First-principles data

HfSnSi₂O₈ [P2/m, No. 10]
functional: DFT-PBEsol
transverse speed of sound in a polycrystal: 4.465 km/s
elastic Debye temperature: 686.0 K

TaMg₂N₃ [Cmc2₁, No. 36]
functional: hybrid DFT (HSE06)
theoretical smallest direct gap: 4.282 eV

Ca4AlGa3O10 [Fmm2]
functional: hybrid DFT (HSE06)
mean distance from Ga to its 4 nearest neighbours: 1.924 Å

Au₄Sc₂Mg₂B [I4/mmm, No. 139], lattice parameters set to Mg₂Sc₂Ir₄B values
functional: hybrid DFT (HSE06)
theoretical band gap: 0.00 eV

CrHf₂N₃ [Immm, No. 71]
functional: MACE-MPA-0 (machine-learned potential)
bulk modulus: 217 GPa

Ni₃Mo [Pm3̄n, No. 223]
functional: PET-OMat-S (machine-learned potential)
remark: without LO-TO splitting
highest zone-center phonon: 391 cm⁻¹

Lu10PN [P2/m]
functional: DFT-PBEsol
density of states within about 0.4 eV of the Fermi level: 1.030 states/eV per atom
shear modulus (Hill average): 33.83 GPa
Young's modulus (Hill average): 84.35 GPa
Poisson's ratio (Hill average): 0.247
longitudinal speed of sound in a polycrystal: 3.159 km/s
transverse speed of sound in a polycrystal: 1.831 km/s

MgLa2TiO6 [C2/m], -1.2% uniaxial strain along [001]
functional: HISS
theoretical smallest direct gap: 5.808 eV

CrMo2Fe6Si3 [Immm]
functional: hybrid DFT (HSE06)
magnetic moment: 0.49 μB per atom

MgPd₃O₆ [Cmmm, No. 65]
functional: DFT (r2SCAN)
density: 6.660 g/cm³
mean distance to the nearest neighbour: 1.995 Å
lattice constant a: 7.090 Å
lattice constant b: 9.878 Å
lattice constant c: 3.130 Å
mean distance from the Mg site to its 8 nearest neighbours: 2.278 Å

BiIn₂Ni₄Ti₄Sb [I4̄, No. 82], -1.5% equibiaxial strain in (001)
functional: CHGNet 0.3.0 (machine-learned potential)
energy relative to the unstrained cell: 5.213 meV/atom
mean in-plane stress, positive in tension: -3.124 GPa

TiHf₂CN [R3m, No. 160]
functional: PBEsol+DMFT
largest lasting moment of a d shell in the paramagnet: 0.184 μB
largest instantaneous moment of a d shell: 1.537 μB
mass enhancement of the quasiparticles: 1.113

BeAg2TiS4 [I-42m], -3% uniaxial strain along [100]
functional: PET-OMat-S (machine-learned potential)
volume: 20.3 Å³ per atom

TlRhNbLi [F4̄3m, No. 216]
functional: PET-MAD-S 1.6+D3(BJ) (machine-learned potential)
shear modulus (Hill average): 37.87 GPa
Young's modulus (Hill average): 104.4 GPa
elastic constant C11: 165.4 GPa
elastic constant C12: 131.0 GPa
elastic constant C44: 63.75 GPa
Poisson's ratio (Hill average): 0.378

BaB₂HfO₆ [R3̄, No. 148]
functional: PET-MAD-S 1.6 (machine-learned potential)
elastic constant C44: 21.59 GPa
Poisson's ratio (Hill average): 0.327
longitudinal speed of sound in a polycrystal: 5.203 km/s
transverse speed of sound in a polycrystal: 2.639 km/s
elastic Debye temperature: 374.4 K

MgSrPCl [P3m1, No. 156]
functional: DFT (r2SCAN)
formation energy: -1.68 eV per atom

Zn3CdS4 [P-43m]
functional: HISS
remark: doubtful: it includes the strain energy of another functional's geometry
energy of mixing from ZnS and CdS in the F-43m structure: 16.40 meV/atom

AuCo₂Fe₂Ti [Imm2, No. 44]
functional: DFT-PBEsol
remark: doubtful; without LO-TO splitting
highest zone-center phonon: 360 cm⁻¹

CaPtSi3 [I4mm]
functional: hybrid DFT (HSE06)
theoretical band gap: 0.00 eV
experimental value: band gap 0 eV (a metal, no gap)

Na2LiTlI4 [Cmmm], +1% biaxial strain in the (010) plane, other dimensions held
functional: DFT-PBEsol
lowest optical phonon at the zone centre (negative if imaginary): 31.53 cm⁻¹
mean electronic relative permittivity: 4.364
long-wavelength refractive index (mean over directions): 2.089

Fe2Sb2O7 [C2/m]
functional: DFT (r2SCAN)
remark: not the ground state
magnetic moment: 0.74 μB per atom

SnCuLaS₃ [P2₁/m, No. 11]
functional: DFT (r2SCAN)
remark: doubtful: it relaxed to a cell whose proportions differ from the given one's by over 8%
electron effective mass: 0.96 electron masses

Al₂CdZn₃P₂N₈ [P1, No. 1]
functional: PET-MAD-S 1.6 (machine-learned potential)
volume: 10.8 Å³ per atom

Al₃CuTi₂ [R3̄m, No. 166], +2.25% (112̄0) biaxial strain, out-of-plane dimension fixed
functional: hybrid DFT (HSE06)
magnetic moment: 0.32 μB per atom

SnFe₆Ge [P4/mmm, No. 123]
functional: PET-OMat-S (machine-learned potential)
shear modulus (Hill average): 59.87 GPa
Young's modulus (Hill average): 153.1 GPa
elastic constant C11: 156.5 GPa
elastic constant C12: 84.36 GPa
elastic constant C13: 99.27 GPa
elastic constant C33: 158.4 GPa

Cd5OTe4 [I-4m2]
functional: hybrid DFT (HSE06)
density: 5.999 g/cm³
mean distance to the nearest neighbour: 2.670 Å
lattice constant a: 4.475 Å
lattice constant c: 30.09 Å
mean distance from the Te site to its 4 nearest neighbours: 2.820 Å

Cu₄CaBaSi₄N₂ [Cmmm, No. 65]
functional: LAK
density of states within about 0.4 eV of the Fermi level: 0.284 states/eV per atom

Cu₂LiBa [R3m, No. 160]
functional: WC
volume: 21.9 Å³ per atom

SnHfGe2O7 [C2]
functional: DFT (r2SCAN)
lattice constant a: 7.192 Å
lattice constant b: 8.664 Å
lattice constant c: 4.862 Å
density: 6.181 g/cm³
mean distance to the nearest neighbour: 1.821 Å
β of the conventional cell: 100.4 °

InCuY [P6₃/mmc, No. 194], lattice parameters set to ScCuIn values
functional: hybrid DFT (HSE06)
theoretical band gap: 0.00 eV

Ca₂Li₂AsP [P4̄m2, No. 115]
functional: PET-OMat-S (machine-learned potential)
volume: 23.7 Å³ per atom

SnPb₅Se₃Te₃ [P3m1, No. 156]
functional: hybrid DFT (HSE06)
density: 7.794 g/cm³
mean distance to the nearest neighbour: 3.130 Å
lattice constant a: 4.465 Å
lattice constant c: 21.89 Å
mean distance from the Sn site to its 6 nearest neighbours: 3.056 Å